GFN1-xTB (tight binding) predicts that TaSi5C6 [P3m1, No. 156] has a volume of 12 Å³/atom.
DFT-LDA predicts that ordered BaZr0.5Ti0.5O3 [Amm2, No. 38] (sheared by +1.12% between the [010] and [100] axes) (remark: doubtful) has a hole mass (harmonic mean over directions) of 1.186 m_e.
DFT (r2SCAN) gives V3W4N7 [P3m1] a lattice constant a of 2.814 Å, a lattice constant c of 19.41 Å, a density of 12.30 g/cm³, a mean distance to the nearest neighbour of 2.121 Å, a shortest distance from V to its first shell of neighbours of 2.074 Å and a longest distance from V to its first shell of neighbours of 2.118 Å.
DFT (PBE) gives ordered Ge0.9375Si0.0625 [P3m1, No. 156] (biaxially strained by +1.2% in the (0001) plane) (remark: doubtful) an energy relative to the unstrained cell of 3.009 meV/atom.
DFT (r2SCAN) gives LuGa2AlO6 [R3, No. 146] a calculated band gap of 3.8 eV.
DFT (PBE) gives B2 TiRu [Pm-3m] (+1.2% biaxial strain in the (111) plane) a lattice constant a of 3.094 Å, a density of 8.350 g/cm³, a mean distance to the nearest neighbour of 2.639 Å, a shortest distance from Ru to its first shell of neighbours of 2.639 Å, a longest distance from Ru to its first shell of neighbours of 2.693 Å and a strain normal to the (111) plane of -1.107 %. Experiment gives unstrained TiRu (CsCl type, Pm-3m) a = 3.06 Å.
DFT (PBE) predicts that wurtzite GaAs [P63mc] has an elastic Debye temperature of 322.5 K. As measured, GaAs (F-43m) has a Debye temperature of 344 K (0 K).
DFT-LDA gives Al2NP [P-4m2] a volume of 15 Å³/atom.
PBE+U predicts that Ag2NiV3O8 [R-3m] has a lattice constant a of 6.101 Å and a lattice constant c of 15.68 Å.
DFT (r2SCAN) gives WSTe [R3m, No. 160] a calculated band gap of 0.6 eV.
PET-OMat-S (machine-learned potential) predicts that W5Te8 [P-3m1, No. 164] (remark: without LO-TO splitting) has a highest zone-center phonon frequency of 203 cm-1.
DFT (PBEsol) predicts that Na2Mg2GeSe [Pmm2, No. 25] has a formation energy of -0.4 eV/atom.
DFT (PBEsol) predicts that LiNbO3 (lithium niobate) [C2/m, No. 12] has a formation energy of -2.6 eV/atom. When LiNbO3 (R3c) is measured, the formation enthalpy is -1338 kJ/mol.
hybrid DFT (HSE06) predicts that ZrPtS4 [P2/m, No. 10] has a calculated smallest direct gap of 1.694 eV.
DFT (PBE) predicts that ZrTiVSi3 [Amm2, No. 38] has a density of states within about 0.2 eV of the Fermi level of 0.475 states/eV per atom.
DFT (PBEsol) predicts that AuAlTeSe [P4/nmm] has a density of states within about 0.2 eV of the Fermi level of 0.256 states/eV per atom.
B3LYP predicts that Tl3Al3P3SbAs2 [P31m] has a calculated smallest direct gap of 1.032 eV.
DFT (PBE) gives LaLuAl2O6 [R3, No. 146] (+1% (0001) biaxial strain, out-of-plane dimension fixed) a calculated smallest direct gap of 5.045 eV.
DFT (PBEsol) predicts that MgCd5Se3Te3 [P3m1, No. 156] ([0001] axis strained uniaxially by +1%) (remark: doubtful: the gap is so narrow that the bands may be inverted) has a hole mass (harmonic mean over directions) of 0.171 m_e.
SevenNet-0 (machine-learned potential) gives sphalerite-type cadmium telluride (biaxially strained by -1% in the (001) plane) (remark: without LO-TO splitting) a highest zone-center phonon frequency of 130 cm-1. Experimentally, unstrained CdTe (F-43m) has a highest zone-centre phonon of 141 cm⁻¹ (Raman scattering).
DFT (PBEsol) gives AlB2-type molybdenum diboride a lattice constant a of 3.017 Å, a lattice constant c of 3.278 Å, a density of 7.556 g/cm³ and a mean distance to the nearest neighbour of 1.958 Å. Experiment gives it a = 3.06 Å (AlB2 (C32) type, boron-deficient, near 70 at.% B, X-ray diffraction) and a density of 7.8 g/cm³ (hexagonal).
HSEsol gives a 2D sheet of BiIn2SbTe6 (+2% uniaxial strain along the shortest lattice vector, other dimensions fixed) (remark: doubtful: the step to a band edge, which was taken from another method's bands, may not hold here) a calculated band gap of 0.3 eV.
DFT (PBEsol) gives RbLaS2 [R-3m, No. 166] ([0001] axis strained uniaxially by +0.8%) (remark: without LO-TO splitting) a highest zone-center phonon frequency of 239 cm-1.
DFT (r2SCAN) gives BaScFe2O5 [P4/nmm, No. 129] a calculated gap between filled and empty bands at the mesh's k-points, which can be wider than the band gap (0 if under 0.1 eV) of 0.80 eV.